ordered Mg0.4Zn0.6S0.2Se0.8 in R3m, rhombohedral, +3% biaxial strain in (10-10), no Poisson relaxation by DFT-r2SCAN -> hole mass (harmonic mean over directions) 0.427 m_e, energy relative to the unstrained cell 17.09 meV/atom, mean in-plane stress, positive in tension 3.745 GPa
Bi8 Pd1 Rh2 Zn1 in Cmmm, orthorhombic by r2SCAN+D3(BJ)-ATM -> volume 25.7 Å³ per atom
Ca2 In2 Zn1 in C2/m, monoclinic by DFT-PBEsol -> formation energy -0.41 eV per atom
Ta2Ni2AlIn in P-4m2 by SevenNet-l3i5 (machine-learned potential) -> lowest optical phonon at the zone centre (negative if imaginary) 75.51 cm⁻¹
ordered In0.375Ga0.5Al0.125As in Pm, monoclinic by B1WC -> onset of strong absorption (10 per μm) 2.486 eV, reflectance at 589 nm 32.61 %, refractive index at 589 nm 3.640, extinction coefficient at 589 nm 0.277, refractive index at 193 nm 1.545, extinction coefficient at 193 nm 2.828
Br4 Ca1 Na2 in I4/mmm, tetragonal by rMS-RPBEl -> mean electron effective mass 0.45 electron masses
Rh2Al2Sn in P-3m1 by PBEsol+DMFT -> largest lasting moment of a d shell in the paramagnet 0.050 μB, largest instantaneous moment of a d shell 1.107 μB, mass enhancement of the quasiparticles 1.049
Al3 Ge1 Mn1 Si1 Y3 in P-6, hexagonal, in the ferromagnetic phase by HISS -> calculated band gap 0.00 eV
Li10 O9 Zn4 in P4_2/nmc, tetragonal, +1.5% (001) biaxial strain by DFT-PBEsol -> volume 9.6 Å³ per atom
ordered Cs0.5Rb1.5PBr5 in Pmm2, orthorhombic by PET-MAD-S 1.6 (machine-learned potential) -> lowest optical phonon at the zone centre (negative if imaginary) 16.76 cm⁻¹
S10 V4 Zr1 in P-3m1, trigonal, -2% (0001) biaxial strain by rev-vdW-DF2 -> density of states within about 0.4 eV of the Fermi level 0.575 states/eV per atom, spin polarisation near the Fermi level 4.80 %, largest spin moment on one atom 0.462 μB, energy relative to the unstrained cell 6.465 meV/atom, mean in-plane stress, positive in tension -2.980 GPa
Co6 Pt1 Rh1 in P-6m2, hexagonal by DFT-r2SCAN -> lattice constant a 5.169 Å, lattice constant c 4.088 Å, density 11.44 g/cm³, mean distance to the nearest neighbour 2.488 Å
InGaAsSb in P4/mmm, at 0.5 GPa by DFT-r2SCAN -> density of states within about 0.2 eV of the Fermi level 0.539 states/eV per atom, mean Fermi velocity 8.240 10⁵ m/s
As1 Br2 La2 in P-3m1, trigonal, with the lattice vectors of La2PBr2 by vdW-DF-C09 -> density of states within about 0.2 eV of the Fermi level 0.328 states/eV per atom
Ag1 Sn1 Y1 in P6_3mc, hexagonal, +2.4% (0001) biaxial strain by DFT-r2SCAN -> lattice constant a 4.819 Å, lattice constant c 7.338 Å, density 7.100 g/cm³, mean distance to the nearest neighbour 2.943 Å, shortest distance from Y to its first shell of neighbours 3.090 Å, longest distance from Y to its first shell of neighbours 3.669 Å [experiment: unstrained Ag1 Sn1 Y1 (P63mc): a = 4.683, c = 7.372 Å (polycrystal, X-ray diffraction)]
scheelite LuVO4 by DFT-HSE06 -> formation energy -3.10 eV per atom
Co1 Fe1 I1 P1, two-dimensional (2D) nanosheet, biaxial in-plane strain ε = +2% by DFT (LDA) (remark: doubtful) -> energy relative to the unstrained cell 8.211 meV/atom, mean in-plane stress, positive in tension 1.928 N/m
ZrSeTe in C2/m, +0.8% uniaxial strain along [010] by r2SCAN+D3(BJ) -> density of states within about 0.2 eV of the Fermi level 0.064 states/eV per atom, energy relative to the unstrained cell 0.437 meV/atom, uniaxial stress, positive in tension 0.680 GPa
Lu1 O1 Sn1 in P4/nmm, tetragonal, with the lattice vectors of GdSnO by optB86b-vdW+U -> density of states within about 0.2 eV of the Fermi level 0.195 states/eV per atom
CH4 in I-43m, cubic by HSE06+BSE -> extinction coefficient at 193 nm 0.000
HfZr2N in Cmc21, -1.5% biaxial strain in the (010) plane by DFT-PBEsol -> density of states within about 0.2 eV of the Fermi level 0.664 states/eV per atom, energy relative to the unstrained cell 6.784 meV/atom, mean in-plane stress, positive in tension -4.126 GPa
Ba1 F1 Ga1 Ge1 in P4/nmm, tetragonal by PET-MAD-S 1.6 (machine-learned potential) -> volume 22.3 Å³ per atom
Cd2 Cu4 Hf1 S8 Sn1 in Amm2, orthorhombic, -1.6% uniaxial strain parallel to [100] by DFT-HSE06 -> lattice constant a 7.832 Å, lattice constant b 7.959 Å, lattice constant c 10.97 Å, density 5.015 g/cm³, mean distance to the nearest neighbour 2.372 Å, shortest distance from Hf to its first shell of neighbours 2.391 Å
Ge1 In2 La2 in Cmcm, orthorhombic, with the lattice vectors of La2Al2Ge by DFT-r2SCAN -> density of states within about 0.2 eV of the Fermi level 0.596 states/eV per atom